Calculated properties

Formula & Space group & System & measured & Method & Remark & Result \\
\hline
C$_{4}$H$_{11}$NO$_{2}$Te & Pmn2$_{1}$ & at 6 GPa & - & DFT-LDA & - & calculated direct gap E$_{g}$,dir 2.277 eV \\
HfPtO4 & Cmmm & - & - & QSGW & - & calculated direct gap E$_{g}$,dir 2.942 eV \\
N1 Sb1 Se1 & P2$_{1}$/c & +2% biaxial strain in the (001) plane & - & HSE06+D3(BJ) & - & calculated direct gap E$_{g}$,dir 1.827 eV \\
Br6 Cs2 Ga1 Na1 & Fm$\bar{3}$m & on the lattice of Cs2NaInBr6 & - & HSE06 hybrid DFT & - & calculated direct gap E$_{g}$,dir 2.692 eV \\
zinc oxide (ZnO) & P3m1 & +3.6% biaxial strain in the (0001) plane, other dimensions held & unstrained ZnO (wurtzite, P63mc): band gap = 3.2 eV & HSE06 hybrid DFT & - & calculated direct gap E$_{g}$,dir 2.304 eV; median of the optical transition energies 9.321 eV \\
Pb3SnSe3Te & Amm2 & -3% biaxial strain in the (001) plane & - & CAM-B3LYP & doubtful: the run may have ended in a false, metastable or unconverged electronic or spin state & calculated direct gap E$_{g}$,dir 0.867 eV \\
B4 C1 Cl6 O1 & R3m & at 0.5 GPa & - & MS-B86bl & - & calculated direct gap E$_{g}$,dir 4.554 eV \\
C$_{4}$H$_{9}$As$_{7}$ & P2$_{1}$/m & - & - & HSE06+D3(BJ) & doubtful & calculated direct gap E$_{g}$,dir 0.385 eV \\
C$_{6}$H$_{9}$FO$_{4}$ & P2$_{1}$2$_{1}$2$_{1}$ & at 6 GPa & - & revM06 & - & calculated direct gap E$_{g}$,dir 7.939 eV \\
Hg2 In1 Li1 S2 Se2 & P$\bar{4}$ & -1% biaxial strain in the (001) plane & - & mBEEF & - & calculated direct gap E$_{g}$,dir 1.134 eV \\
Ge4Se3Te & Pm & - & - & GW (G0W0@r2SCAN) & - & calculated direct gap E$_{g}$,dir 1.264 eV \\
MgSiO3 post-perovskite & Cmcm & -2% biaxial strain in the (001) plane & unstrained MgSiO3 (enstatite, Pbca): band gap = 8.8 eV (300 K, normal-incidence specular reflectance) & DFT (PBEsol) & - & calculated direct gap E$_{g}$,dir 5.289 eV \\
In1 O3 Sb1 & Pnma & +1.2% shear strain between [010] and [001] & - & r2SCAN meta-GGA & - & calculated direct gap E$_{g}$,dir 2.351 eV \\
Bi1 Br6 Cs2 In1 & Fm$\bar{3}$m & -1% biaxial strain in the (001) plane & - & B3LYP & - & calculated direct gap E$_{g}$,dir 1.651 eV \\
Ba1 O6 Pt1 Te1 & P312 & - & - & WC & - & calculated direct gap E$_{g}$,dir 2.135 eV \\
ilmenite-type ZnTiO3 & R-3 & - & band gap = 3.1 eV & DFT-LDA & - & calculated direct gap E$_{g}$,dir 3.115 eV \\
C$_{3}$H$_{9}$ClSi & P2$_{1}$/m & - & - & M08-SO & - & calculated direct gap E$_{g}$,dir 9.115 eV \\
Ag3AsS3Te & R3m & - & - & r2SCAN0 & - & calculated direct gap E$_{g}$,dir 2.184 eV \\
AlGaO3 & C2/c & +0.8% biaxial strain in the (001) plane & AlGaO3 (alloy, R-3c): band gap = 6.45 eV (film, XPS energy-loss onset) & HSE06 hybrid DFT & - & calculated direct gap E$_{g}$,dir 4.989 eV \\
Bi4 Pt4 Ti3 & I$\bar{4}$2m & -1% biaxial strain in the (100) plane & - & HSE06 hybrid DFT & - & calculated direct gap E$_{g}$,dir 1.512 eV; strain energy 2.119 meV/atom; average in-plane normal stress (+ tensile, − compressive) -1.425 GPa \\
La2Y3LuO9 & P3m1 & -0.8% biaxial strain in the (10-10) plane & - & DFT (PBEsol) & - & calculated direct gap E$_{g}$,dir 3.812 eV \\
S4 Sn1 Te1 & P$\bar{1}$ & +1% biaxial strain in the (100) plane, other dimensions held & - & r2SCAN+D3(BJ) & - & calculated direct gap E$_{g}$,dir 1.166 eV \\
Ag1 Ba2 O4 Y1 & P4/mmm & at 10 GPa & - & DFT-LDA & - & calculated direct gap E$_{g}$,dir 1.480 eV \\
cubic spinel zinc gallate & - & +1.5% biaxial strain in the (001) plane & - & rSCAN & - & calculated direct gap E$_{g}$,dir 3.189 eV \\
Cr2 Ga1 Na1 O8 & C2/m & +1.2% biaxial strain in the (100) plane & - & HSE06 hybrid DFT & - & calculated direct gap E$_{g}$,dir 3.753 eV; strain energy 1.143 meV/atom; average in-plane normal stress (+ tensile, − compressive) 1.312 GPa \\
indium fluoride (InF$_{3}$) & R$\bar{3}$c & - & band gap = 8.2 eV & GW (G0W0@PBE) & - & calculated direct gap E$_{g}$,dir 7.513 eV \\
BaHgAsF & P4/nmm & at 1.5 GPa & - & HSE06 hybrid DFT & - & calculated direct gap E$_{g}$,dir 0.271 eV \\
Al8 As5 P1 Sb2 & R3m & +0.5% biaxial strain in the (11-20) plane & - & r2SCAN meta-GGA & - & calculated direct gap E$_{g}$,dir 1.071 eV \\
niobium pentoxide (Nb$_{2}$O$_{5}$) & Pmma & - & Nb2O5 (orthorhombic, Pbam): band gap = 3.5 eV & revTPSS & - & calculated direct gap E$_{g}$,dir 2.159 eV \\
F6 Pd1 Sn1 & R$\bar{3}$m & - & - & r2SCANh & - & calculated direct gap E$_{g}$,dir 2.302 eV \\
Hg2GeTe4 & I-4 & -3% biaxial strain in the (100) plane, other dimensions held & unstrained Hg2GeTe4 (I-4): band gap = 0.4 eV (polycrystal, Goldsmid-Sharp estimate from the measured Seebeck maximum) & r2SCAN meta-GGA & - & calculated direct gap E$_{g}$,dir 0.383 eV \\
pyrochlore indium germanate & - & +0.75% biaxial strain in the (111) plane & unstrained In2Ge2O7 (C2/m): band gap = 4.43 eV & PBE0 & - & calculated direct gap E$_{g}$,dir 3.834 eV \\